Calculated properties

Task: estimate the DFT (PBEsol) result for MoIr2Al (P4/mmm).
Answer: volume 14.0 Å³ per atom

Q: What does DFT (PBEsol) give for L12 TiCo3 (biaxial ε∥ = +2.4%, (110) plane)?
A: The volume is 11.5 Å³ per atom.
In the lab, unstrained TiCo3 (Pm-3m) shows a volume of 11.80 Å³/atom (diffraction).

Task: estimate the PET-MAD-S 1.6 (machine-learned potential) result for vacancy-ordered double perovskite Rb2SnBr6 (Fm-3m) (+2.25% biaxial strain in the (001) plane).
Answer: volume 34.8 Å³ per atom

Task: estimate the DFT (PBEsol) result for InGa4N3As2 (R3m).
Answer: volume 16.3 Å³ per atom

Task: estimate the DFT (r2SCAN) result for Cu2CdTiS4 (I-42m) (-0.5% [100] uniaxial strain).
Answer: volume 20.1 Å³ per atom

Task: estimate the WC result for NiIn2 (Fm-3m) (+1% biaxial strain in the (001) plane).
Answer: volume 19.6 Å³ per atom

Task: estimate the DFT (r2SCAN) result for ordered BaTe0.25Se0.75 (R-3m).
Answer: volume 38.4 Å³ per atom

Q: What does PET-OMAD-S (machine-learned potential) give for ZnO (R3m)?
A: The volume is 11.8 Å³ per atom.
In the lab, ZnO (P63mc) shows a volume of 11.90 Å³/atom (293 K, diffraction).

Q: What does MS-PBEl give for BaAgSb (P-6m2)?
A: The volume is 32.2 Å³ per atom.
As measured, BaAgSb (P63/mmc) has a volume of 30.99 Å³/atom (diffraction).

Q: What does MACE-MPA-0+D3(BJ) (machine-learned potential) give for stannite-type Cu2CdGeTe4 (at p = 0.5 GPa)?
A: The volume is 28.1 Å³ per atom.

Task: estimate the GFN1-xTB (tight binding) result for aluminum phosphide (P42/mnm) (biaxial ε∥ = +1%, (100) plane).
Answer: volume 22.7 Å³ per atom

Task: estimate the DFT (PBEsol) result for TiCr5 (C2/m) (biaxial ε∥ = -2.4%, (010) plane).
Answer: volume 11.5 Å³ per atom